Simulation summary

* K₄CdN₂ (R-3m, #166): PET-OMAD-S (machine-learned potential) (remark: without LO-TO splitting) highest Γ-point phonon frequency 547 1/cm
* Al₂GaB₂P₅ (Cm, #8), +1.5% strain applied along the [010] axis: DFT (PBEsol) (remark: without LO-TO splitting) highest Γ-point phonon frequency 686 1/cm
* HgZnCdSe₃ (Cc, #9), +1% strain applied along the [010] axis: HSE06 hybrid DFT (remark: without LO-TO splitting) highest Γ-point phonon frequency 202 1/cm
* Li₂ZnGeS₂Se₂ (C2, #5): DFT (PBEsol) (remark: without LO-TO splitting) highest Γ-point phonon frequency 402 1/cm
* InTlAl3Sb5 (Imm2): DFT-LDA (remark: without LO-TO splitting) highest Γ-point phonon frequency 326 1/cm
* KInC₂O₆ (R-3, #148): r2SCAN meta-GGA (remark: without LO-TO splitting) highest Γ-point phonon frequency 1414 1/cm
* Ba₂LaTaSe₆ (R-3, #148): DFT (PBEsol) (remark: without LO-TO splitting) highest Γ-point phonon frequency 248 1/cm
* Nb₃CN₂ (Amm2, #38): DFT (PBEsol) (remark: without LO-TO splitting) highest Γ-point phonon frequency 725 1/cm
* WNb₅ (C2/m, #12), in the unit cell of WMo₅: DFT (PBEsol) (remark: without LO-TO splitting) highest Γ-point phonon frequency 277 1/cm
* PdGeS₄ (P2/m, #10), pressure: 8 GPa: r2SCAN+rVV10 (remark: without LO-TO splitting) highest Γ-point phonon frequency 373 1/cm
* Zn₅S₂SeTe₂ (R3m, #160): Stillinger-Weber (force field) (remark: without LO-TO splitting) highest Γ-point phonon frequency 440 1/cm
* Cs₂NaScH₆ (Fm-3m, #225): DFT-LDA (remark: without LO-TO splitting) highest Γ-point phonon frequency 1341 1/cm
* β-ZrSi (Cmcm): AM05 (remark: without LO-TO splitting) highest Γ-point phonon frequency 419 1/cm
* InAl3Sb2As2 (Cm): PET-MAD-S 1.6+D3(BJ) (machine-learned potential) (remark: without LO-TO splitting) highest Γ-point phonon frequency 360 1/cm
* wurtzite MgTe: HSE06 hybrid DFT (remark: without LO-TO splitting) highest Γ-point phonon frequency 264 1/cm
* Sr2HfO3F2 (P4/nmm): DFT (PBEsol) (remark: without LO-TO splitting) highest Γ-point phonon frequency 741 1/cm
* PbZn₄Se₃Te₂ (R3m, #160), in the unit cell of CdZn₄Se₃Te₂: DFT (PBEsol) (remark: without LO-TO splitting) highest Γ-point phonon frequency 237 1/cm
* zinc-blende AlP, (111) in-plane biaxial strain of +3%: DFT (PBEsol) (remark: without LO-TO splitting) highest Γ-point phonon frequency 422 1/cm [observed: unstrained AlP (F-43m): zone-centre TO phonon 54.3 meV]
* CdGa2Te4 (P-42m): r2SCAN meta-GGA (remark: without LO-TO splitting) highest Γ-point phonon frequency 224 1/cm [observed: CdGa2Te4 (I-4): highest zone-centre phonon 234 cm⁻¹ (Raman scattering)]
* V5Pd (Cmmm), -2.25% uniaxial strain along [001]: DFT (PBEsol) (remark: without LO-TO splitting) highest Γ-point phonon frequency 294 1/cm
* InCu₄Sn (F-43m, #216): HSEsol (remark: without LO-TO splitting) highest Γ-point phonon frequency 282 1/cm
* Rh₃NiGa₂ (Cmmm, #65): r2SCAN meta-GGA (remark: without LO-TO splitting) highest Γ-point phonon frequency 250 1/cm
* Pb7Sn3 (C2/m), -2% biaxial strain in the (001) plane: PET-OMAD-S (machine-learned potential) (remark: without LO-TO splitting) highest Γ-point phonon frequency 84 1/cm
* La₂Y₂O₄TeSe (Amm2, #38), (001) in-plane biaxial strain of -2%: r2SCAN meta-GGA (remark: without LO-TO splitting) highest Γ-point phonon frequency 599 1/cm